DFT results

At the PET-OMAD-S (machine-learned potential) level, InGa3N4 (space group Amm2) ((001) biaxial strain, ε = -1%) shows a volume of 12.3 Å³ per atom.

According to SOGGA11, In3Al2P2Sb3 (space group R3m) has a volume of 28.8 Å³ per atom.

At the r2SCAN level, Mg2ZnN2 (space group I4/mmm) (at a pressure of 8 GPa) shows a volume of 11.2 Å³ per atom.

According to MACE-MPA-0 (machine-learned potential), hexagonal Co3N (+1.5% uniaxial deformation along [0001]) has a volume of 9.5 Å³ per atom.

At the r2SCAN level, 2H-AgGaO2 (space group P6_3/mmc) shows a volume of 12.0 Å³ per atom. As measured, AgGaO2 (Pna21) has a volume of 13.59 Å³/atom (293 K, diffraction).

At the vdW-DF-cx level, ScFeGa5 (space group P4/mmm) shows a volume of 15.7 Å³ per atom.

At the HSE06 level, Rb2SnH6 (space group P-3m1) shows a volume of 16.4 Å³ per atom.

According to HSEsol+SOC, MgCuGa (space group P-62m) has a volume of 15.9 Å³ per atom.

According to rMS-RPBEl, SrCaPt3Zn (space group R3m) (at 20 GPa) has a volume of 16.8 Å³ per atom.

According to PBEsol, SrAl2Te4 (space group I422) ((001) biaxial strain, ε = -2.25%) has a volume of 30.9 Å³ per atom.

According to rigid-ion Morse (force field), MnSiO3 (space group R-3) ((0001) biaxial strain, ε = +1.6%) has a volume of 10.1 Å³ per atom. When unstrained MnSiO3 (P-1) is measured, the volume is 11.60 Å³/atom (diffraction).

At the BEEF-vdW level, Cd4SSe2Te (space group Amm2) shows a volume of 31.1 Å³ per atom.